CsCuZrSe3 (Cmcm): calculated and measured properties

Volume. Calculations give 27.52 Å³/atom with DFT (PBE), 27.18 Å³/atom with HSE06 hybrid DFT, 26.36 Å³/atom with r2SCAN+rVV10 and 27.06 Å³/atom with r2SCAN meta-GGA. Measurements give 26.32 Å³/atom (153 K, diffraction).